Sr3Ca3HfO8 (space group C2/m), -2% uniaxial strain along [001]
functional: mBJ
calculated band gap E_g: 5.45 eV

orthorhombic Ta2CuCo3Ni2 (space group Cmmm, orthorhombic)
functional: mBEEF
calculated band gap E_g: 0.00 eV

tetragonal La2RhIn4Ge2 (space group I4/mmm, tetragonal)
functional: hybrid DFT (HSE06)
calculated band gap E_g: 0.00 eV

orthorhombic C5H10CdN4O4S2 (space group P2_12_12_1, orthorhombic), at 4 GPa
functional: DSH
calculated band gap E_g: 6.65 eV

moganite (SiO2) (space group C2/c, monoclinic), +4.5% shear strain between [010] and [001]
functional: hybrid DFT (HSE06)
calculated band gap E_g: 7.78 eV
measured: unstrained SiO2 (amorphous, fused silica): band gap = 9.0 eV (298 K)

trigonal ordered Zn0.5Hg0.5S0.25Se0.75 (space group P3m1, trigonal), +2.4% biaxial strain in the (0001) plane, other dimensions held
functional: hybrid DFT (HSE06)
calculated band gap E_g: 0.73 eV

tetragonal CeNiSi (space group I4_1md, tetragonal)
functional: HISS
calculated band gap E_g: 0.00 eV

hexagonal NbC (space group P-6m2, hexagonal), +1.6% uniaxial strain along [0001], other dimensions held
functional: hybrid DFT (HSE06)
calculated band gap E_g: 0.00 eV
measured: unstrained NbC (Fm-3m): band gap = 0 eV (a metal, no gap)